| crystal | space group | system | functional | remark | result | experiment |
|---|---|---|---|---|---|---|
| Y3Zr2N4 | No. 164 | neutral yttrium vacancy (VY) (6-fold site), 36-atom host supercell | r²SCAN | - | average displacement of first-nearest-neighbor atoms away from the defect site 0.139 Å; max. displacement of host atoms 0.142 Å | - |
| Cu4Zn4Al(110) surface | No. 139 | thickness t = 11.0 Å | GGA-PBEsol | doubtful | average DOS within approximately ±0.2 eV of the Fermi level 0.268 states/eV per atom | - |
| AgZnGaTe3(010) surface | No. 8 | thickness t = 10.8 Å | HSE12 | - | theoretical min. direct gap 2.324 eV | - |
| VIr3(10-10) surface | No. 194 | thickness t = 9.4 Å | vdW-DF-cx | - | electron work function 5.3 eV | - |
| W7Ag | No. 65 | - | PET-MAD-S 1.6 (machine-learned potential) | without LO-TO splitting | ω_max(Γ) 205 cm⁻¹ | - |
| Sr3Cr2O8 | No. 5 | - | DFT-LDA | - | total magnetic moment per atom 0.2 μB per atom | Sr3Cr2O8 (monoclinic, orbitally ordered, C2/c): saturation moment per atom 0.1515 μB (single crystal, in a saturating field, 1.5 K, pulsed high-field magnetisation) |
| Sr2CaO3 | No. 164 | strontium-site rubidium (RbSr), 1 of 8 replaced | r²SCAN+D4 | - | substitutional energy 5.2 eV | - |
| Cu6Ru6Nb3Ir | No. 156 | - | r²SCAN | - | average DOS within approximately ±0.4 eV of the Fermi level 0.648 states/eV per atom; alloy formation enthalpy from the P-3m1 parent compounds Cu3Ru3Ir2 and Cu3Ru3Nb2 24.36 meV per atom | - |
| full-Heusler MnFe2Si | - | iron-site beryllium (BeFe), Be doping level: 6.25% | GGA-PBEsol | doubtful: the average over energy may be far from the value at the Fermi level itself, and can even change the other way | spin polarisation near the Fermi level 82.58 % | - |
| Pd7GaAs2(100) surface | No. 139 | thickness t = 5.9 Å | WC | - | electron work function 4.5 eV | - |
| NbWS3Se | No. 6 | neutral selenium vacancy (VSe), 36-atom supercell, elemental reference states | r²SCAN+D3(BJ) | - | defect formation enthalpy ΔHf 2.8 eV | - |
| ordered Hf0.25Zr0.5Ti0.25N(11-20) surface | No. 156 | thickness t = 6.2 Å | GGA-PBEsol | - | theoretical VBM–CBM gap 0.0 eV | - |
| La4YSe5(110) surface | No. 139 | thickness t = 8.9 Å | vdW-DF2 | - | average DOS within approximately ±0.2 eV of the Fermi level 0.651 states/eV per atom | - |
| Sr2IrAuIn4 | No. 38 | - | PET-OMat-S (machine-learned potential) | - | mean atomic volume 26 Å³ per atom | - |
| In2GaPAs2 | Pm | Sn substituting for As (site 4 of 4), 1 in 8 | optB88-vdW | doubtful: the moment doesn't fit the electron count, so bands are partly filled on this k-mesh | cell spin magnetic moment 0.628 μ_B; largest single-site spin moment (m_max) 0.135 μ_B | - |
| RhCoCuAl3 | No. 5 | rhodium-site gold (AuRh), 1 of 4 replaced | rMS-RPBEl | - | average DOS within approximately ±0.4 eV of the Fermi level 0.419 states/eV per atom | - |